trigonal O₂Pr₂S (P3̄m1, No. 164); MGGAC; maximum atom-resolved spin moment 1.863 μB
tetragonal Ag₂CoI₄ (P4̄2m, No. 111), spins 120° spiral; HSE06; maximum atom-resolved spin moment 2.618 μB; energy relative to the state initialized with parallel spins -0.452 meV per Co atom
ClCrO, atomically thin sheet, -1% uniaxial strain in its plane, at right angles to a shortest lattice vector; PBEsol+U; maximum atom-resolved spin moment 3.055 μB; energy relative to the unstrained structure 1.322 meV per atom; in-plane uniaxial stress (+ tensile, − compressive) -1.900 N/m
rhombohedral CrGaIrRu (R3m, No. 160); HSE06; maximum atom-resolved spin moment 2.658 μB
tetragonal Ce₂S₂Te (I4/mmm, No. 139); PBEsol+SOC; maximum atom-resolved spin moment 0.868 μB; maximum magnitude of the site-projected orbital moment 0.841 μB
trigonal AlF₆NiTl (P312, No. 149); r2SCAN; maximum atom-resolved spin moment 1.757 μB
monoclinic CrMg₂N₄Ta (P2/m, No. 10), -0.75% uniaxial strain along [100]; PBEsol; maximum atom-resolved spin moment 2.397 μB; energy relative to the unstrained structure 0.757 meV per atom; uniaxial tensile stress (negative in compression) -3.132 GPa
SrMnBi2 (I-4m2), at 6 GPa; HSE06; maximum atom-resolved spin moment 4.406 μB [lab value: SrMnBi2 (I4/mmm): ordered moment 3.75 μB (for Mn, at 10 K, by neutron diffraction, on a single crystal)]
tetragonal Ag₂CoO₂Se₂Sr₂ (I4/mmm, No. 139); HSE06; maximum atom-resolved spin moment 2.644 μB [lab value: ordered moment 3.7 μB (for Co, 5 K, powder neutron diffraction)]
monoclinic Cs₄O₄Rh (C2/m, No. 12); PBEsol+SOC; maximum atom-resolved spin moment 1.521 μB; maximum magnitude of the site-projected orbital moment 0.092 μB
monoclinic CuNb₂O₆ (C2/m, No. 12); TASK (remark: not the ground state); maximum atom-resolved spin moment 0.709 μB
high-temperature tetragonal La₂NiO₄, +4.5% uniaxial strain along [001]; LDA+U (remark: not the ground state); maximum atom-resolved spin moment 1.777 μB [lab value: unstrained La2NiO4 (P42/ncm): ordered moment 1.7 μB (for Ni, roughly)]
rhombohedral F₆MnNi (R3̄, No. 148); BLYP; maximum atom-resolved spin moment 2.752 μB
TlRuCrO6 (P312); r2SCAN; maximum atom-resolved spin moment 2.273 μB
Na2UF6 (P321); HISS; maximum atom-resolved spin moment 1.700 μB
NpGa3 (Pm-3m); optPBE-vdW; maximum atom-resolved spin moment 3.814 μB [lab value: ordered moment 1.5 μB (for Np, Mössbauer spectroscopy)]
monoclinic MnNaO₂ (P2/c, No. 13), +1.5% uniaxial strain along [001], other dimensions held; r2SCAN; maximum atom-resolved spin moment 3.626 μB [lab value: unstrained MnNaO2 (C2/m): ordered moment 2.92 μB (for Mn)]
monoclinic CaCs₂Mn₂Te₄ (C2/m, No. 12), on the lattice of Cs2CaCd2Te4; HSE06; maximum atom-resolved spin moment 4.496 μB
monoclinic Mg₂O₃V (C2/m, No. 12); HISS; maximum atom-resolved spin moment 2.402 μB
MnCr2SiSe6 (R3); r2SCAN; maximum atom-resolved spin moment 4.402 μB
Mn2V3AlS8 (R-3m); r2SCAN; maximum atom-resolved spin moment 4.236 μB
orthorhombic Co₂O (Pnnm, No. 58), on the lattice of Co2N; HSE12; maximum atom-resolved spin moment 2.050 μB
trigonal Cs₂Li₄O₆Re (P3̄m1, No. 164), on the lattice of Cs2Li4UO6; HSE06 (remark: doubtful: two programs disagree under PBEsol); maximum atom-resolved spin moment 0.457 μB
double perovskite CoLa₂O₆Pt, spins alternating (001) planes; PBEsol; maximum atom-resolved spin moment 2.370 μB; energy relative to the ferromagnetically initialized state 8.08 meV per Co atom [lab value: CoLa2O6Pt (monoclinic double perovskite, P21/c): ordered moment 2.8 μB (for Co, 12 K, neutron powder diffraction)]